| Formula | Symmetry | System | Method | Result | experiment |
|---|---|---|---|---|---|
| 1T-SnSe2 | P-3m1 | -1.5% biaxial strain in the (0001) plane | PBEsol0 | calculated bandgap 1.62 eV | unstrained SnSe2 (P-3m1): band gap 1.2 eV (300 K, optical absorption) |
| ordered W$_{0.5}$Mo$_{0.5}$Se$_{2}$ | - | freestanding sheet, uniaxial ΔL/L$_{0}$ = +2.25% along the in-plane direction orthogonal to a shortest lattice vector | MACE-MPA-0 (machine-learned potential) | total energy per atom referenced to zero strain 5.222 meV atom⁻¹; uniaxial stress as force per unit width (positive for tension) 2.291 N/m | - |
| ordered Ge$_{0.375}$Si$_{0.625}$ | Pmm2, No. 25 | under biaxial strain of +3% in the (001) plane | Tersoff (force field) | cell volume per atom 21.6 Å³/atom | - |
| ordered SnS0.25Se0.25Te0.5 | Pm, no. 6 | +1.6% (001) biaxial strain | LDA | total energy per atom referenced to zero strain 2.338 meV atom⁻¹; average in-plane stress (tensile positive) 0.904 GPa | - |
| Ca$_{2}$HfZrO$_{6}$ | Fm-3m, No. 225 | with the lattice vectors of Sr$_{2}$HfZrO$_{6}$ | HSE06 | calculated bandgap 5.03 eV | - |
| Mg$_{2}$CdZnO$_{4}$ | P4mm, No. 99 | - | PBEsol | cell volume per atom 10.6 Å³/atom | - |
| corundum-type Ti$_{2}$O$_{3}$ | - | under biaxial strain of +1% in the (10-10) plane | GFN1-xTB (tight binding) | density of states N(E) averaged over approximately E$_{F}$ ± 0.2 eV 1.855 states/eV per atom; total energy per atom referenced to zero strain 1.730 meV atom⁻¹; average in-plane stress (tensile positive) 2.106 GPa | - |
| TiMoRe$_{2}$ | Fm-3m, No. 225 | -3% (110) biaxial strain, out-of-plane dimension fixed | PET-OMat-S (machine-learned potential) | total energy per atom referenced to zero strain 58.29 meV atom⁻¹; average in-plane stress (tensile positive) -22.11 GPa | - |